First-principles data

* In3GaTeSe3 (space group #156): PBE+D3(BJ) stiffness matrix element C44 8.69 GPa, Voigt-Reuss-Hill Poisson ratio ν_VRH 0.270
* MoSi2C3 (space group #186): PET-OMat-S (machine-learned potential) stiffness matrix element C44 68.40 GPa
* BP (space group P63/mmc): optB88-vdW stiffness matrix element C44 6.80 GPa, Voigt-Reuss-Hill Poisson ratio ν_VRH 0.228 [lab value: BP (F-43m): Poisson's ratio 0.19]
* NbNiSi (space group #216): AM05 stiffness matrix element C44 81.33 GPa, Voigt-Reuss-Hill Poisson ratio ν_VRH 0.319, longitudinal wave velocity of the polycrystalline aggregate 6.648 km/s, transverse sound velocity v_t of the polycrystalline aggregate 3.430 km/s, Debye temperature Θ_D from the average sound velocity 466.3 K
* HfPtS4 (space group #156), at the lattice parameters of HfSnS4: PET-OMat-S+D3(BJ) (machine-learned potential) stiffness matrix element C44 5.13 GPa, Voigt-Reuss-Hill Poisson ratio ν_VRH 0.194
* BeCd2Se2Te (space group #156): PET-OMAD-S (machine-learned potential) stiffness matrix element C44 16.70 GPa, Voigt-Reuss-Hill Poisson ratio ν_VRH 0.335, longitudinal wave velocity of the polycrystalline aggregate 3.775 km/s, transverse sound velocity v_t of the polycrystalline aggregate 1.881 km/s, Debye temperature Θ_D from the average sound velocity 212.0 K
* Mg6Se5Te (space group R3): PET-OMAD-S (machine-learned potential) stiffness matrix element C44 11.16 GPa
* ScIn2AlO6 (space group #146): SevenNet-l3i5+D3(BJ) (machine-learned potential) stiffness matrix element C44 79.48 GPa, Voigt-Reuss-Hill Poisson ratio ν_VRH 0.299, longitudinal wave velocity of the polycrystalline aggregate 6.925 km/s, transverse sound velocity v_t of the polycrystalline aggregate 3.708 km/s, Debye temperature Θ_D from the average sound velocity 548.2 K
* B2 PdAl (space group #221): DFT (r2SCAN) stiffness matrix element C44 92.15 GPa, m.p. 1799 K, Voigt-Reuss-Hill Poisson ratio ν_VRH 0.346, longitudinal wave velocity of the polycrystalline aggregate 5.677 km/s, transverse sound velocity v_t of the polycrystalline aggregate 2.752 km/s, Debye temperature Θ_D from the average sound velocity 380.1 K [lab value: melting point 1918 K]
* In3AlAs4 (space group P3m1): PET-OMAD-S (machine-learned potential) stiffness matrix element C44 22.13 GPa, Voigt-Reuss-Hill Poisson ratio ν_VRH 0.296, empirically estimated Vickers hardness 3.949 GPa, longitudinal wave velocity of the polycrystalline aggregate 4.175 km/s, transverse sound velocity v_t of the polycrystalline aggregate 2.245 km/s, Debye temperature Θ_D from the average sound velocity 249.2 K
* Sn2SSe (space group R-3m): DFT-PBEsol stiffness matrix element C44 50.88 GPa, Voigt-Reuss-Hill Poisson ratio ν_VRH 0.273, longitudinal wave velocity of the polycrystalline aggregate 4.134 km/s, transverse sound velocity v_t of the polycrystalline aggregate 2.312 km/s, Debye temperature Θ_D from the average sound velocity 262.1 K
* LiZrTa (space group P63/mmc): PET-OMat-S (machine-learned potential) stiffness matrix element C44 34.47 GPa